Within PET-OMAD-S+D3(BJ) (machine-learned potential), Mg3STe2 (P-3m1) (-1% biaxial strain in the (10-10) plane) (remark: without LO-TO splitting) is found to have a top zone-centre optical mode of 304 cm-1.
Within r2SCAN meta-GGA, AlInPSb (Pmm2) (remark: without LO-TO splitting) is found to have a top zone-centre optical mode of 381 cm-1.
Within DFT-LDA, rutile ZnF2 (P42/mnm) is found to have a V/N of 11 Å^3/atom. Experimentally, ZnF2 (P42/mnm) has a volume of 11.56 Å³/atom (293 K, diffraction).
Within AM05+U+SOC, BaMn2Sb2O (P4/mmm) is found to have a density of electronic states g(E) within roughly 0.4 eV on either side of the Fermi level of 0.473 states/eV per atom, a max. atomic spin moment ms of 4.033 Bohr magnetons and a largest absolute orbital contribution to an atom's magnetic moment of 0.008 Bohr magnetons.